Simulation summary

| Crystal | Space group | System | Method | Remark | Result | observed |
|---|---|---|---|---|---|---|
| Mg(HSO4)2 | C2/c, no. 15 | - | HSE06+D3 | - | theoretical lowest direct bandgap 8.16 eV; ρ 2.31 g/cc; energy relative to competing phases 4 meV atom⁻¹ | - |
| Mn5Co3As2 | P42/mmc | - | r2SCAN | - | enthalpy of formation -0.3 eV/atom | - |
| Sc2MgCu2 | P4/mbm, no. 127 | - | r2SCAN | - | shear modulus 21.9 GPa; Young's modulus 60 GPa | - |
| TaTeSe | P-3m1, no. 164 | - | r2SCAN+D4 | - | enthalpy of formation -0.7 eV/atom | - |
| ScCo2In | Fm-3m, no. 225 | - | PBE | - | total magnetic moment per atom 0.0 μB/atom | - |
| ErCo2B2 | I4/mmm, no. 139 | - | PBE | - | ρ 8.83 g/cc; energy relative to competing phases -45 meV atom⁻¹; N(E_F) 0.31 per eV per atom | - |
| ZnIn3SnN5 | Cm, no. 8 | - | r2SCAN | - | V/N 15 Å^3/atom | - |
| Mg2RhH5 | I4mm | - | r2SCAN | - | theoretical E_gap 0.3 eV | - |
| KNiAlF6 | Imma, no. 74 | - | r2SCAN+rVV10 | - | V/N 13 Å^3/atom | - |
| MnWI5 | C2221, no. 20 | - | r2SCAN+U+rVV10 | - | largest atom-resolved magnetic moment 4.59 Bohr magnetons; μ_0M 0.35 T | - |
| RhSiTe3 | R-3 | - | r2SCAN+rVV10 | - | ρ 6.45 g/cc; energy relative to competing phases 31 meV atom⁻¹; E_coh 3.95 eV/atom | - |
| BaTh2TeSe4 | Pmc21, no. 26 | - | r2SCAN+rVV10 | - | enthalpy of formation -2.0 eV/atom | - |
| U2CN | I41/amd, no. 141 | - | PBE | - | total magnetic moment per atom 0.0 μB/atom | - |
| O3-LiCoO2 | - | - | HSE06 | - | bulk modulus calculated with the HSE06 hybrid functional 167 GPa; HSE06 shear modulus G 104 GPa; Young's modulus E from the HSE06 hybrid functional 258 GPa | bulk modulus 149 GPa, shear modulus 80 GPa (pulse-echo ultrasound), Young's modulus 198 GPa (pulse-echo ultrasound) |
| Ag3PS4 | I-43m, no. 217 | - | r2SCANh | - | V/N 20 Å^3/atom | Ag3PS4 (Pmn21): volume 21.32 Å³/atom (diffraction) |
| Pd5PtCu2 | P4/nmm, no. 129 | - | r2SCAN | - | ρ 12.48 g/cc; N(E_F) 1.153 per eV per atom | - |
| CaZrTeO6 | P312, no. 149 | compare: mixture | PBEsol | - | PBEsol equilibrium volume 13.64 Å^3/atom; formation energy calculated with the PBEsol functional -2.369 eV/atom | - |
| H4P2O3Cl2 | P1, no. 1 | - | r2SCAN+D3 | - | theoretical lowest direct bandgap 5.06 eV | - |
| Cs4Ca4Br7Cl5 | Pm, no. 6 | - | PBE | - | V/N 36 Å^3/atom | - |
| Ba2CoO3I | Cmcm | - | r2SCAN+U+rVV10 | - | enthalpy of formation -2.2 eV/atom | - |
| antifluorite K2Po | - | - | HSE06 | - | theoretical lowest direct bandgap 2.40 eV | - |
| InBr | Cmcm, no. 63 | - | G0W0 with the Wannier-Mott model (from r2SCAN) | with the Wannier-Mott model standing in for that equation, estimated for the indirect exciton, with the direct one at 2.21 eV | theoretical E_g^opt (G0W0+BSE) 1.79 eV | band gap 2.13 eV (an indirect exciton gap, at 2 K, by wavelength-modulated absorption, on a single crystal) |
| VIBr2 | Cmcm, no. 63 | - | r2SCAN+rVV10 | the magnetic order is undecided | largest atom-resolved magnetic moment 1.85 Bohr magnetons; μ_0M 0.19 T; E(lowest non-FM order) − E(FM) 3 meV per magnetic atom | - |
| K4Au(N3)2Cl | P-3m1, no. 164 | - | r2SCAN+rVV10 | - | enthalpy of formation -0.5 eV/atom | - |